Calculated properties

| crystal | symmetry | system | method | remark | result | experiment |
|---|---|---|---|---|---|---|
| ordered PbS₀.₇₅Se₀.₂₅ | Cmmm | -1.5% biaxial strain in the (001) plane | HSE06 | - | calculated band gap Eg 0.72 eV | - |
| TiSnSe₄ | P2/m | - | PBE+D3(BJ) | - | formation enthalpy -0.68 eV atom⁻¹ | - |
| FeCoF₄ | Cmmm | - | SCAN | doubtful: it includes the strain energy of another functional's geometry | formation enthalpy -2.34 eV atom⁻¹ | - |
| IrRhCo₈ | P3m1 | -1.5% biaxial strain in the (0001) plane | PBE | - | strain along the (0001) plane normal 0.886 % | - |
| B₃As₂Sb | Imm2 | Cm order | PBE | - | a 3.513 Å; unit-cell parameter b 10.54 Å; unit-cell edge length c 4.977 Å; density ρ 5.478 g/cm³; mean distance to the closest neighbouring atom 2.112 Å | - |
| Tl₂Ga₂SeTe₃ | Fmm2 | at 4.5 GPa | PBE | - | calculated band gap Eg 0.00 eV | - |
| dhcp Pd | P6₃/mmc | - | SevenNet-l3i5 (machine-learned potential) | - | Hill-averaged shear modulus GH 51.56 GPa; aggregate Young's modulus Y (VRH) 140.1 GPa; C11 243.4 GPa; C12 143.7 GPa; C13 111.3 GPa; C33 262.8 GPa | Pd (Fm-3m): shear modulus = 48.1 GPa (293 K); Pd (fcc, Fm-3m): Young's modulus = 124 GPa |
| TiTa₂NbO₈ | Cmmm | - | PET-OMat-S (machine-learned potential) | - | bulk modulus 206 GPa | - |
| NbCoSi | P-62m | +2.25% shear strain between [0001] and [1-100] | r²SCAN | - | average DOS within approximately ±0.2 eV of the Fermi level 0.752 states/eV per atom; strain energy per atom 3.259 meV/atom; τ 3.502 GPa | - |
| rutile TaO₂ | P4₂/mnm | at 3 GPa | PBEsol | - | average volume per atom 11.6 Å3/atom | TaO2 (I41/a) at ambient pressure: volume = 11.31 Å³/atom (diffraction) |
| BaPbSn2O6 | P4/mmm | - | vdW-DF-cx | - | calculated smallest valence-to-conduction band gap at the same k-point 1.827 eV | - |
| orthorhombic CaCl₂ | Pnnm | - | LDA | - | average volume per atom 25.7 Å3/atom | volume = 28.09 Å³/atom (diffraction) |
| AlTaO₄ | C2/m | - | PBEsol | - | min. optical phonon freq. at Γ (imag. as negative) 93.72 cm⁻¹; average high-frequency dielectric constant 3.931; directionally averaged long-wavelength refractive index 1.983 | - |
| ordered PtS₀.₂₅Se₁.₇₅ | P3m1 | - | rev-vdW-DF2 | - | average volume per atom 20.2 Å3/atom | - |
| Cu2ZnZrSe4 | I-42m | - | PBE | - | min. optical phonon freq. at Γ (imag. as negative) 37.44 cm⁻¹ | - |
| Ga₂B₂N₃P | Pmm2 | - | rev-vdW-DF2 | - | electron band mass 0.58 mₑ | - |